Computed values

According to r2SCAN, CaGeP2S6 (space group P1, no. 1) has a magnetic moment per atom of 0.00 μ_B/atom. Measurements on ZnSc2S4 (Fd-3m) find a band gap of 2.1 eV (spinel). According to HSE06, ZnSc2S4 thiospinel has a theoretical E_g of 1.57 eV. According to r2SCAN, Ti6Os5Cd (space group P4/mmm, no. 123) has a ρ_ph(300 K) along the best-conducting direction (r2SCAN) of 20.04 μΩ-cm, a ratio of the largest to the smallest principal resistivity calculated with r2SCAN of 5.81, a ρ_ph(77 K) from Ziman's formula with r2SCAN of 3.62 μΩ-cm, a temperature coefficient of resistivity (TCR) due to electron-phonon scattering at 300 K, calculated with r2SCAN of 0.378 % per K, a τ_Drude (300 K, r2SCAN) of 23.6 fs and a Drude plasma frequency calculated with r2SCAN of 2.74 eV. At the r²SCAN+rVV10 level, W2TeSeS2 (space group Pm, no. 6) shows a formation energy per atom of -0.61 eV per atom. According to PBEsol, Ca2BN2 (space group R-3m, no. 166) has a shear modulus μ of 10 GPa and a Young's modulus (Y) of 27 GPa. According to r²SCAN, quasi-harmonic to first order, CaB2C16 (space group Cmmm, no. 65) has an average linear CTE at 300 K (r2SCAN) of 4.3 10⁻⁶/K, a linear thermal expansivity α averaged from 300 K to 1000 K using the r2SCAN meta-GGA of 5.8 10⁻⁶/K, an average Grüneisen parameter at 300 K (r2SCAN) of 0.46 and a constant-volume thermal pressure coefficient at 300 K from the r2SCAN functional of 0.62 MPa/K. In the lab, TiO2 (brookite, Pbca) shows a mean surface energy of 1 J/m² (calorimetry). At the r2SCAN level, the (001) brookite titanium dioxide surface shows an E_surf of 1.05 J m-2. Measurements on GeO2 (P42/mnm) find a thermal conductivity of 52.9 W/(m K) (film, 1100 nm, along c, 300 K, time-domain thermoreflectance). According to Boltzmann equation in PET-MAD, on a structure that the potential relaxed and DFT didn't, germanium dioxide (GeO2) (space group C2/m, no. 12) (temperature: 300) has a fractional contribution of the wave-like channel to κ_ph at T = 300 K from the BTE using a machine-learning potential (MLP) of 2.31 %, a 4-phonon scattering normalised by total scattering for heat-transporting modes at 300 K (phonon Boltzmann equation, MLFF) of 2.7 %, a Λ at κ_cum/κ_L = 0.5 (MLP-based phonon BTE, 300 K) of 63.8 nm, an aa component of the lattice thermal conductivity tensor at 300 K (phonon Boltzmann equation, ML interatomic potential) of 17.46 W/mK, a κ_ph,b (300 K, MLIP + BTE) of 41.18 W/mK and a lattice thermal conductivity along [001] at 300 K obtained by solving the BTE with MLIP force constants of 24.31 W/mK. According to PBEsol, the (42-1) TiV11Ga3Si surface (space group Cm, no. 8) has an E_surf of 2.49 J m-2. In experiments on Li2BeF4 (rhombohedral, R-3), the refractive index is 1.3 and the size of the birefringence is 0.006. At the HSE06, on the structure from r²SCAN, of the electrons alone, at long wavelengths level, FLiBe (Li2BeF4) (space group Cmcm, no. 63) shows a n_HSE06 of 1.375 and an optical birefringence from the HSE06 hybrid functional of 0.004. According to r2SCAN, Sr21La6O26 (space group Immm, no. 71) has a shear modulus μ of 57 GPa and a Young's modulus (Y) of 142 GPa. According to r2SCAN, the (0001) CaBe3O4 surface (space group P-62c, no. 190) has an E_surf of 1.00 J m-2.